DFT results

Calculations on TiTaNiCu2 [P4/nmm] with r²SCAN (remark: doubtful) yield a density of states within about 0.2 eV of the Fermi level of 0.434 states/eV per atom.

Calculations on FePtO3 [Cmmm] with r²SCAN yield a density of 9.120 g/cm³, a mean distance to the nearest neighbour of 1.951 Å, a lattice constant a of 6.903 Å, a lattice constant b of 9.913 Å, a lattice constant c of 3.182 Å and a mean distance from the Fe site to its 4 nearest neighbours of 1.988 Å.

Calculations on monoclinic KO3Cl with r²SCAN yield a volume of 16.9 Å³/atom. In experiments on it, the volume is 17.05 Å³/atom (diffraction).

With HSE, we obtain for In3Al3P2As4 [#156] a volume of 24.7 Å³/atom.

With r²SCAN+rVV10, we obtain for Ru4RhNi [#156] (at 7.5 GPa) a volume of 12.7 Å³/atom.

Calculations on SrAg2AuGa4 [#139] (+2.4% uniaxial strain along [001]) with PET-OMat-S (machine-learned potential) (remark: doubtful: it relaxed to a cell whose proportions differ from the given one's by over 8%) yield a volume of 21.9 Å³/atom.

Calculations on bcc Ta (-0.5% biaxial strain in the (111) plane) with PET-MAD-S 1.6 (machine-learned potential) yield a volume of 18.0 Å³/atom. As measured, unstrained Ta (Im-3m) has a volume of 18.06 Å³/atom (diffraction).

With TM, we obtain for LiZrPt2 [P4/mmm] a calculated band gap of 0.00 eV.

Calculations on Ca2YSe3 [#164] with GGA-PBEsol yield a formation energy of -1.98 eV/atom.

With PET-OMat-S (machine-learned potential), we obtain for LaScCu2Ni2 [#164] a formation energy of -0.29 eV/atom.

Calculations on FeCo2B [#62] (+1% biaxial strain in the (100) plane, other dimensions held) with GGA-PBEsol yield a density of states within about 0.4 eV of the Fermi level of 0.946 states/eV per atom, a spin polarisation near the Fermi level of -52.66 %, a largest spin moment on one atom of 2.317 μB, an energy relative to the unstrained cell of 3.035 meV/atom and a mean in-plane stress, positive in tension of 5.114 GPa.

With LDA, we obtain for a sheet of GeSb2Te4 an electron effective mass of 0.09 m_e.

With PET-OMat-S (machine-learned potential), we obtain for Nb4VRh5 [#123] a lowest optical phonon at the zone centre (negative if imaginary) of 52.80 cm⁻¹.

With PBEsol+D3, we obtain for CdZn2O3 [#156] (+1.5% biaxial strain in the (10-10) plane) a calculated band gap of 0.00 eV.

With GAM, we obtain for Ba2RuCdN [P4/mmm] a volume of 28.0 Å³/atom.

With r²SCAN+SOC, we obtain for Cu9In2Ge [#123] (-1% biaxial strain in the (110) plane) a volume of 13.2 Å³/atom.